First-principles data

rev-vdW-DF2 run on Ca₄Cu₃AuGa₂ in Cm, monoclinic, (001) biaxial strain, ε_∥ = +2%, ε_⊥ = 0 finished: density of electronic states g(E) within roughly 0.2 eV on either side of the Fermi level = 0.535 states/eV per atom
HSE06 run on Ti3Cu4 in I4/mmm, -2% biaxial strain in the (001) plane finished: density of electronic states g(E) within roughly 0.2 eV on either side of the Fermi level = 0.304 states/eV per atom, spin polarisation of the electronic states near the Fermi level = -3.43 %, maximum site-projected spin moment = 0.575 μB, energy relative to the unstrained structure = 7.513 meV per atom, mean in-plane stress σ_∥ (positive = tensile) = -4.400 GPa [experiment: unstrained Ti3Cu4 (I4/mmm): ordered moment = 0.17 μB (single crystal, for Ti, 5 K, single-crystal neutron diffraction)]
optB86b-vdW run on Mn₃Pd in Pm3̄m, cubic finished: density of electronic states g(E) within roughly 0.2 eV on either side of the Fermi level = 1.302 states/eV per atom, average Fermi velocity = 3.213 10⁵ m/s, spin polarisation of the electronic states near the Fermi level = 16.29 %, maximum site-projected spin moment = 0.478 μB
r²SCAN run on YTiPt₄Al₂ in P6̄m2, hexagonal, keeping the YScPt₄Al₂ lattice finished: density of electronic states g(E) within roughly 0.2 eV on either side of the Fermi level = 0.618 states/eV per atom
LDA run on Nb₅Mo₃ in P4/mmm, tetragonal, (100) plane strained biaxially by -2% finished: density of electronic states g(E) within roughly 0.2 eV on either side of the Fermi level = 0.739 states/eV per atom
TM run on Cu₂Al₃ in P3̄m1, trigonal, +1% strain applied along the [112̄0] axis finished: density of electronic states g(E) within roughly 0.2 eV on either side of the Fermi level = 0.243 states/eV per atom, energy relative to the unstrained structure = 0.211 meV per atom, uniaxial stress (tension positive) = 1.211 GPa
HISS run on Sc₄C₂SbP in P6̄m2, hexagonal finished: density of electronic states g(E) within roughly 0.2 eV on either side of the Fermi level = 0.155 states/eV per atom
r²SCAN run on TaCoGe in P4/nmm, tetragonal, +0.75% strain applied along the [001] axis finished: density of electronic states g(E) within roughly 0.2 eV on either side of the Fermi level = 0.379 states/eV per atom, energy relative to the unstrained structure = 0.729 meV per atom, uniaxial stress (tension positive) = 2.236 GPa